Simulation summary

compound	space group	system	method	computed bandgap [eV]	lab value
CsLaSTe	R3m	-	HISS	2.54	-
Ga3B2NP4	R3m	(11-20) surface plane, film 5.2 angstroms in thickness	DFT (PBEsol)	0.00	-
CuAuZr	P-6m2	-	DFT-LDA	0.00	-
θ-Al2O3	C2/m	(100) surface, 22.9 Å film	HSE06@PBE	6.22	bulk Al2O3 (θ, C2/m): band gap 7.4 eV
MgCs2I4	I4/mmm	(100) surface plane, film 14.5 angstroms in thickness	HSE03	3.02	-
Zr2Si	I4/mmm	(100) surface plane, film 5.8 angstroms in thickness	DFT (PBEsol)	0.00	bulk Zr2Si (tetragonal, I4/mcm): band gap 0 eV (metallic, no gap)
AlZnLa	Pnma	(001) surface plane, film 11.2 angstroms in thickness	HISS	0.00	-
Cu4NiPt5	P4/mmm	-	HSE06 hybrid DFT	0.00	-
TiBr2	C2/m	atomically thin sheet, 1 ML	HSE06+D3	0.72	-
TiSc4As5	-	slab model of the (100) surface, approximately 8 Å thick, {310} in cubic notation	MS0	0.00	-
CoRuSi2	P2_1	-	r2SCAN meta-GGA	0.00	-
half-Heusler IrTaGe	-	(110) surface plane, film 12.6 angstroms in thickness	DFT (PBEsol)	0.00	bulk IrTaGe (cubic half-Heusler (LiAlSi-type), F-43m): band gap 1.64 eV (ceramic, 300 K, UV-vis diffuse reflectance)
B4AlSbP2As2	Imm2	-	BEEF-vdW	0.00	-
NiRu2Mo	Imm2	(100) surface plane, film 8.1 angstroms in thickness	DFT (PBEsol)	0.00	-
RbSrCl2Br	P4/mbm	(101) surface, 9.4 Å film	r2SCAN meta-GGA	4.90	-
Y2IrNi	P21/m	(010) surface, 8.1 Å film	vdW-DF	0.00	-